First-principles data

crystal & symmetry & system & lab value & method & mean atomic volume [Å3/atom] \\
\hline
wurtzite Si0.5Ge0.5 & - & (0001) biaxial strain, ε = +1.2% & - & Tersoff (force field) & 21.7 \\
Fe2P-type Pt2Ge & - & - & - & r²SCAN & 15.5 \\
cubic perovskite BaFeO3 & - & P = 3 GPa & BaFeO3 (R3m) at ambient pressure: volume 13.08 Å³/atom (293 K, diffraction) & PET-OMat-S (machine-learned potential) & 12.8 \\
ordered Mg0.75Zn0.25O & Pmmm & -3% uniaxial strain parallel to [010] & - & LDA & 9.0 \\
Na2CoSnO4 & P2/m & - & - & MACE-MPA-0 (machine-learned potential) & 12.0 \\
NbWS4 & P2/m & - & - & BEEF-vdW & 20.2 \\
GaBNSb & P3m1 & (0001) biaxial strain, ε = +2.4% & - & r²SCAN & 15.7 \\
CsCl-type RhIn & - & (001) biaxial strain, ε = -1% & unstrained RhIn (Pm-3m): volume 16.32 Å³/atom (diffraction) & SevenNet-0 (machine-learned potential) & 17.0 \\
NiAuAl2 & P3m1 & - & - & SevenNet-l3i5 (machine-learned potential) & 15.7 \\
SrAgIn2Ge & I4mm & - & - & r2SCAN+SOC & 24.8 \\
BeLiVO4 & I-4 & - & - & r²SCAN & 11.0 \\
W4GaGe & P4/mmm & - & - & r²SCAN & 15.4 \\
Mn2ZnGaGe2 & Cmcm & - & - & MACE-MPA-0 (machine-learned potential) & 15.0 \\
TiNbMoCu & F-43m & -0.5% biaxial strain in the (001) plane & - & AM05 & 15.1 \\
TaFeIrAl & F-43m & - & - & r²SCAN & 14.2 \\
ordered BaAl0.5Ga1.5O4 & P1 & - & - & MACE-MPA-0 (machine-learned potential) & 16.3 \\
PtNi2Ga & I-4m2 & - & - & MACE-MPA-0 (machine-learned potential) & 12.8 \\
WC-type zirconium monotelluride & - & - & volume 23.68 Å³/atom (diffraction) & rev-vdW-DF2 & 23.9 \\
PdAlSn & F-43m & - & - & HSE & 19.4 \\
CSi3 & C2/m & - & - & r²SCAN & 15.0 \\
YNbO4 (yttrium niobate) & P2/c & - & YNbO4 (C2/c): volume 12.36 Å³/atom (diffraction) & r²SCAN & 12.2 \\
Ti4C & Pm-3m & - & - & HSEsol & 14.6 \\
ordered Ta0.5Nb0.5As0.5P0.5 & Pc & (010) biaxial strain, ε = +1.5% & - & GGA-PBEsol & 16.7 \\
ordered HgSe0.5S0.25Te0.25 & Amm2 & - & - & r²SCAN & 30.1 \\